Computed values

With DFT-PBEsol, we obtain for Mn₈Al (I4/mmm, tetragonal) a ΔEf of 0.0 eV/atom.
With r2SCAN+SOC, we obtain for CaRuC (P4/nmm, tetragonal) (at 3 gigapascals) an electronic DOS in a window of about ±0.2 eV centered on the Fermi energy of 0.459 states/eV per atom.
With DFT-r2SCAN, we obtain for La₂Pt₃Hg₃ (Amm2, orthorhombic) ((001) biaxial strain, ε = -2.4%) a largest Pt–ligand distance in the first coordination shell of 3.228 Å and an εzz (z normal to the (001) plane) of 3.919 %.
With r2SCAN+D3(BJ), we obtain for In₂Te₃ (Cmc2₁, orthorhombic) ((001) biaxial strain, ε = +1%) a volume of 35 Å³ per atom. In the lab, unstrained In2Te3 (F-43m) shows a volume of 35.18 Å³/atom (diffraction).
Calculations on RuCuAl₃ (I4mm, tetragonal) with PBEsol+DMFT yield a max. long-lived d moment (PM state) of 0.053 μ_B, a maximum instantaneous local moment of a d shell of 1.367 μ_B and a QP mass enhancement of 1.040.
With DFT-PBEsol, we obtain for In₂GaSb₃ (C2/m, monoclinic) (ordered, space group C2/m) an electronic DOS in a window of about ±0.4 eV centered on the Fermi energy of 0.557 states/eV per atom and a relative energy vs. Immm ordering of -5.522 meV/atom.
Calculations on Au₄Ga₃Pb₃ (P3m1, trigonal) with DFT-HSE06 yield an electronic DOS in a window of about ±0.2 eV centered on the Fermi energy of 0.298 states/eV per atom.
With DFT-PBEsol, we obtain for Nb₆CuAsP (P6̄, hexagonal) (+2.4% equibiaxial strain in (0001), other strain components zero) a theoretical electronic band gap of 0.0 eV.
Calculations on CoRuCu₁₀ (Cm, monoclinic) (ordered, space group Cm) with DFT-r2SCAN yield a magnetic moment per atom of 0.2 μ_B/atom.
Calculations on chalcopyrite CuAlS₂ with DFT-r2SCAN yield a ΔEf of -1.0 eV/atom.
Calculations on Sr2GeO2Te2 (C2/m) (at 1.5 GPa) with B3PW91 yield a theoretical electronic band gap of 1.8 eV.
Calculations on cyclohexasulfur (S) (at 1.5 gigapascals) with DFT (LDA) yield a hole conductivity effective mass (directional harmonic mean) of 1.153 m_0.
With PET-OMat-S (machine-learned potential), we obtain for Fe8CoNi (P3m1) a min. optical phonon freq. at Γ (imag. as negative) of 56.13 1/cm.
With mBEEF, we obtain for wurtzite-derived beta-CuGaO₂ a theoretical electronic band gap of 0.3 eV. When CuGaO2 (Pna21) is measured, the band gap is 1.47 eV (powder, diffuse reflectance absorption edge).
With GW (G0W0 from HSE06), we obtain for B6P5As (Cm) (+1.12% shear strain between [001] and [010]) a theoretical minimum direct energy gap of 2.214 eV.
With DFT-PBEsol, we obtain for In3GaAs2Sb2 (Pmm2) a Debye temperature ΘD from the average sound velocity of 224.3 K.